Computed values

At the r2SCAN+rVV10 level, CrPSe3 (space group Pnma) shows a volume of 22 Å³/atom.
At the r²SCAN level, LaSc2Ga2 (space group #139) shows a volume of 24 Å³/atom.
According to r2SCAN+U+rVV10, LiTl2MoCl6 (space group #166) has a volume of 25 Å³/atom.
According to r²SCAN, CaAg2O4 (space group #57) has a volume of 13 Å³/atom.
According to r²SCAN, Ba2Pd4In3Sn (space group #115) has a volume of 25 Å³/atom.
According to r2SCAN+rVV10, Cs6AuH3Br2 (space group #12) has a volume of 39 Å³/atom.
At the r²SCAN level, YCuSi2 (space group #63) shows a volume of 17 Å³/atom.
According to r2SCAN+U, LiNiOF2 (space group #14) has a volume of 10 Å³/atom.
According to r²SCAN, CuHfNS (space group R-3m) has a volume of 14 Å³/atom.
According to r²SCAN, Ni2AgGa (space group #123) has a volume of 13 Å³/atom.
According to r2SCAN+rVV10, BaPdAuBi2 (space group #11) has a volume of 27 Å³/atom.
According to r²SCAN, Sc5RuZn4 (space group #123) has a volume of 18 Å³/atom.
According to r²SCAN, SrLa4Ag5 (space group #123) has a volume of 28 Å³/atom.
According to r2SCAN+rVV10, Tl3PaPu3Se8 (space group R-3m) has a volume of 32 Å³/atom.
According to r²SCAN, La3MgPt8 (space group #160) has a volume of 19 Å³/atom.
According to r²SCAN, Hf3TiRu2 (space group P4/mmm) has a volume of 18 Å³/atom.
According to r²SCAN, Y2Cu2Ga (space group #65) has a volume of 20 Å³/atom.
At the r²SCAN level, MgZnGe (space group #62) shows a volume of 18 Å³/atom.
At the r²SCAN level, Ce3Ni2Ga2 (space group Pbcm) shows a volume of 21 Å³/atom.
According to r2SCAN+rVV10, Rb2TcIBr5 (space group I4mm) has a volume of 33 Å³/atom.
According to r2SCAN+U, YCoB5O10 (space group #14) has a volume of 9 Å³/atom. Experimentally, it has a volume of 8.93 Å³/atom (diffraction).
According to r2SCAN+U, Ba2V3F10 (space group #12) has a volume of 14 Å³/atom.
According to r2SCAN+U, Ca3LaFe4O12 (space group #6) has a volume of 11 Å³/atom.
At the r2SCAN+rVV10 level, RbTl3U2Te6 (space group #12) shows a volume of 37 Å³/atom.
According to r2SCAN+rVV10, Rb3La3PuSe8 (space group #166) has a volume of 35 Å³/atom.
At the r²SCAN level, ZrZn16 (space group #63) shows a volume of 15 Å³/atom.
At the r²SCAN level, Ca4MgZnIn2 (space group #166) shows a volume of 28 Å³/atom.
According to r²SCAN, Mg3GaN (space group #221) has a volume of 15 Å³/atom.
At the r²SCAN level, HfTiSb (space group #62) shows a volume of 20 Å³/atom.
According to r2SCAN+rVV10, AuAlTe2 (space group #84) has a volume of 33 Å³/atom.
At the r²SCAN level, YMg7 (space group #225) shows a volume of 25 Å³/atom.
According to r²SCAN, Mg6CoTe2 (space group #189) has a volume of 22 Å³/atom.